Within PBE+D3(BJ), trigonal TiSnS₄ [#156] (uniaxial [112̄0] strain of -0.75%) is found to have a lattice parameter along the a axis of 3.527 Å, a cell parameter along the c axis of 11.50 Å, a calculated density of 3.970 g/cm^3, an avg. NN distance rNN of 2.491 Å, a minimum first-shell coordination distance d_min of Sn of 2.540 Å and a maximum first-shell Sn–neighbour separation r_max of 2.549 Å.
hexagonal ordered W₀.₅Mo₀.₅S₂ [#187] (uniaxial [0001] strain of +2.4%) was studied in PBE+D3(BJ), where its lattice parameter along the a axis equals 3.149 Å, its cell parameter along the c axis equals 12.39 Å, its calculated density equals 6.368 g/cm^3, its avg. NN distance rNN equals 2.405 Å, its minimum first-shell coordination distance d_min of W equals 2.408 Å and its maximum first-shell W–neighbour separation r_max equals 2.408 Å.
monoclinic RuCo₃Ge₂Si₂ [#8] ((001) biaxial strain, ε = -1%) was studied in GGA-PBEsol, where its lattice parameter along the a axis equals 11.29 Å, its b equals 3.657 Å, its cell parameter along the c axis equals 4.959 Å, its calculated density equals 7.889 g/cm^3, its avg. NN distance rNN equals 2.328 Å and its minimum first-shell coordination distance d_min of Ge equals 2.314 Å.
Within r²SCAN, monoclinic ordered WGe₀.₅Si₁.₅ [#6] is found to have a lattice parameter along the a axis of 4.563 Å, a b of 4.586 Å, a cell parameter along the c axis of 7.933 Å, a calculated density of 10.49 g/cm^3, an avg. NN distance rNN of 2.592 Å and an interaxial angle β in the conventional cell of 90.29 deg.
Within GGA-PBE, LiMnAsO4 [Pnma] (+1% uniaxial strain along [001]) (remark: not the ground state) is found to have a lattice parameter along the a axis of 10.79 Å, a b of 6.214 Å, a cell parameter along the c axis of 5.024 Å, a calculated density of 3.959 g/cm^3, an avg. NN distance rNN of 1.846 Å and a minimum first-shell coordination distance d_min of As of 1.702 Å.
Within r²SCAN, orthorhombic TiVGe₄ [#22] (uniaxial [010] strain of +3%) is found to have a lattice parameter along the a axis of 4.912 Å, a b of 8.762 Å, a cell parameter along the c axis of 8.624 Å, a calculated density of 6.966 g/cm^3, an avg. NN distance rNN of 2.582 Å and a minimum first-shell coordination distance d_min of V of 2.591 Å.
monoclinic ordered AgGa₀.₅Al₀.₅S₂ [#5] was studied in GGA-PBE, where its lattice parameter along the a axis equals 8.155 Å, its b equals 10.59 Å, its cell parameter along the c axis equals 5.766 Å, its calculated density equals 4.157 g/cm^3 and its avg. NN distance rNN equals 2.360 Å.
orthorhombic ordered Cd₀.₃₇₅Zn₀.₆₂₅ [#25] (at a pressure of 9 GPa) was studied in GGA-PBEsol, where its lattice parameter along the a axis equals 2.815 Å, its b equals 8.871 Å, its cell parameter along the c axis equals 4.864 Å, its calculated density equals 9.080 g/cm^3, its avg. NN distance rNN equals 2.695 Å and its minimum first-shell coordination distance d_min of Cd equals 2.697 Å.
Within GGA-PBEsol, fluorite-type CoSi₂ [#225] is found to have a lattice parameter along the a axis of 5.327 Å, a calculated density of 5.059 g/cm^3 and an avg. NN distance rNN of 2.306 Å. When it is measured, a = 5.35 Å (C1) and the density is 4.9 g/cm³ (300 K).
trigonal In₂GaP₃ [#156] ((0001) biaxial strain, ε = -1%) was studied in GGA-PBE, where its lattice parameter along the a axis equals 4.065 Å, its cell parameter along the c axis equals 10.14 Å, its calculated density equals 4.491 g/cm^3, its avg. NN distance rNN equals 2.467 Å, its minimum first-shell coordination distance d_min of Ga equals 2.378 Å and its maximum first-shell Ga–neighbour separation r_max equals 2.460 Å.
Within GGA-PBEsol, trigonal ordered MgS₀.₅Se₀.₅ [#156] is found to have a lattice parameter along the a axis of 4.121 Å, a cell parameter along the c axis of 6.607 Å, a calculated density of 2.728 g/cm^3 and an avg. NN distance rNN of 2.478 Å.
AlSbO4 [P3221] was studied in GGA-PBEsol, where its lattice parameter along the a axis equals 5.192 Å, its cell parameter along the c axis equals 11.83 Å, its calculated density equals 3.838 g/cm^3 and its avg. NN distance rNN equals 1.782 Å.
ScGaN2 [R3m] (at 1.5 GPa) was studied in GGA-PBEsol, where its lattice parameter along the a axis equals 3.294 Å, its cell parameter along the c axis equals 16.23 Å, its calculated density equals 4.662 g/cm^3, its avg. NN distance rNN equals 1.982 Å and its ⟨d⟩ from the Ga site to its 4 NNs equals 1.986 Å.
Within GGA-PBEsol, tetragonal ordered In₀.₅Ga₀.₃₇₅Al₀.₁₂₅N [#81] is found to have a lattice parameter along the a axis of 4.729 Å, a cell parameter along the c axis of 9.416 Å, a calculated density of 6.368 g/cm^3, an avg. NN distance rNN of 1.992 Å, a minimum first-shell coordination distance d_min of In of 2.137 Å and a maximum first-shell In–neighbour separation r_max of 2.151 Å.
trigonal ordered In₀.₅Ga₀.₅S₀.₂₅Se₀.₇₅ [#156] was studied in r2SCAN+D3(BJ), where its lattice parameter along the a axis equals 3.839 Å, its cell parameter along the c axis equals 16.39 Å, its calculated density equals 5.063 g/cm^3, its avg. NN distance rNN equals 2.519 Å, its minimum first-shell coordination distance d_min of Ga equals 2.409 Å and its maximum first-shell Ga–neighbour separation r_max equals 2.481 Å.
Within r²SCAN, SnSi4Ge11 [Pm] (+2% biaxial strain in the (010) plane) is found to have a lattice parameter along the a axis of 7.057 Å, a b of 3.972 Å, a cell parameter along the c axis of 13.40 Å, a calculated density of 4.554 g/cm^3, an avg. NN distance rNN of 2.444 Å and a minimum first-shell coordination distance d_min of Si of 2.352 Å.
orthorhombic ordered KCl₀.₇₅Br₀.₂₅ [#47] ((010) biaxial strain, ε = +1.2%) was studied in DFT-LDA, where its lattice parameter along the a axis equals 3.739 Å, its b equals 5.180 Å, its cell parameter along the c axis equals 10.56 Å, its calculated density equals 2.783 g/cm^3, its avg. NN distance rNN equals 3.182 Å and its minimum first-shell coordination distance d_min of K equals 3.161 Å.
orthorhombic KAsO₂ [#57] ((100) biaxial strain, ε = -2%) was studied in GGA-PBEsol, where its lattice parameter along the a axis equals 7.225 Å, its b equals 7.241 Å, its cell parameter along the c axis equals 5.309 Å, its calculated density equals 3.492 g/cm^3, its avg. NN distance rNN equals 1.964 Å and its minimum first-shell coordination distance d_min of As equals 1.711 Å. When KAsO2 (Pbcm) is measured, a = 7.151, b = 7.48, c = 5.392 Å (diffraction, on the paper's own axes).
cubic Fe₂RhCo [#225] was studied in GGA-PBEsol, where its lattice parameter along the a axis equals 5.780 Å, its calculated density equals 9.407 g/cm^3 and its avg. NN distance rNN equals 2.503 Å.
tetragonal MgNiGa₄ [#140] was studied in GGA-PBE, where its lattice parameter along the a axis equals 6.266 Å and its cell parameter along the c axis equals 10.38 Å.
Within r²SCAN, C14 Laves phase ThMn2 [P63/mmc] is found to have a lattice parameter along the a axis of 5.534 Å, a cell parameter along the c axis of 9.190 Å, a calculated density of 9.319 g/cm^3, an avg. NN distance rNN of 2.883 Å, a minimum first-shell coordination distance d_min of Mn of 2.684 Å and a maximum first-shell Mn–neighbour separation r_max of 3.282 Å. In the lab, ThMn2 (P63/mmc) shows a = 5.48, c = 8.95 Å (X-ray precession and powder diffraction).
Within GGA-PBEsol, In6N5P [P3m1] is found to have a lattice parameter along the a axis of 3.612 Å, a cell parameter along the c axis of 17.91 Å, a calculated density of 6.484 g/cm^3 and an avg. NN distance rNN of 2.189 Å.
cubic La₂ScGaO₆ [#225] (at a pressure of 20 GPa) was studied in GGA-PBEsol, where its lattice parameter along the a axis equals 7.655 Å, its calculated density equals 7.234 g/cm^3, its avg. NN distance rNN equals 2.047 Å, its minimum first-shell coordination distance d_min of La equals 2.707 Å, its maximum first-shell La–neighbour separation r_max equals 2.707 Å and its volumetric change equals -8.548 %.
monoclinic ordered Ba₀.₅Sr₀.₅V₂O₄ [#4] was studied in PBE+U, where its lattice parameter along the a axis equals 5.640 Å, its b equals 9.465 Å, its cell parameter along the c axis equals 8.667 Å and its interaxial angle β in the conventional cell equals 93.60 deg.
Within GGA-PBE, orthorhombic ZrNbMn [#74] (uniaxial [001] strain of +1.6%) is found to have a lattice parameter along the a axis of 5.262 Å, a b of 5.490 Å, a cell parameter along the c axis of 7.206 Å, a calculated density of 7.629 g/cm^3, an avg. NN distance rNN of 2.729 Å and a minimum first-shell coordination distance d_min of Nb of 2.619 Å.
rhombohedral Li₂BiNbO₆ [#148] (at a pressure of 4 GPa) was studied in GGA-PBE, where its lattice parameter along the a axis equals 5.210 Å, its cell parameter along the c axis equals 14.31 Å, its calculated density equals 6.098 g/cm^3, its avg. NN distance rNN equals 1.954 Å, its minimum first-shell coordination distance d_min of Nb equals 1.986 Å and its maximum first-shell Nb–neighbour separation r_max equals 1.986 Å.
Within r²SCAN, cubic ordered Mg₀.₅Zn₀.₅In₂O₄ [#216] is found to have a lattice parameter along the a axis of 8.948 Å, a calculated density of 6.277 g/cm^3 and an avg. NN distance rNN of 2.072 Å.
Within r²SCAN, monoclinic Al₄NPAs₂ [#8] ((001) biaxial strain, ε = -1.5%) is found to have a lattice parameter along the a axis of 13.56 Å, a b of 3.700 Å, a cell parameter along the c axis of 6.492 Å, a calculated density of 3.454 g/cm^3, an avg. NN distance rNN of 2.156 Å and a minimum first-shell coordination distance d_min of P of 2.294 Å.
Within GGA-PBE, cubic Co₄Al₃Fe [#229] is found to have a lattice parameter along the a axis of 5.696 Å, a calculated density of 6.696 g/cm^3 and an avg. NN distance rNN of 2.466 Å.
Within GGA-PBE, monoclinic Ga₃Al₃N₅As [#8] ((010) biaxial strain, ε = -1%) is found to have a lattice parameter along the a axis of 12.20 Å, a b of 3.323 Å, a cell parameter along the c axis of 7.798 Å, a calculated density of 4.747 g/cm^3, an avg. NN distance rNN of 1.978 Å and a minimum first-shell coordination distance d_min of Ga of 1.960 Å.
Within GGA-PBEsol, La2AgCuSi2 [P-6m2] (+0.8% uniaxial strain along [0001]) is found to have a lattice parameter along the a axis of 4.236 Å, a cell parameter along the c axis of 8.469 Å, a calculated density of 6.378 g/cm^3, an avg. NN distance rNN of 2.692 Å, a minimum first-shell coordination distance d_min of Si of 2.445 Å and a maximum first-shell Si–neighbour separation r_max of 2.445 Å.
trigonal Cr₂MnAs₃ [#164] was studied in GGA-PBEsol, where its lattice parameter along the a axis equals 3.591 Å, its cell parameter along the c axis equals 16.36 Å, its calculated density equals 6.974 g/cm^3 and its avg. NN distance rNN equals 2.477 Å.